| Crystal | measured | Functional | Average volume per atom [Å³ per atom] |
|---|---|---|---|
| Heusler TiFe2Ga | volume 12.54 Å³/atom (diffraction) | PBEsol | 11.9 |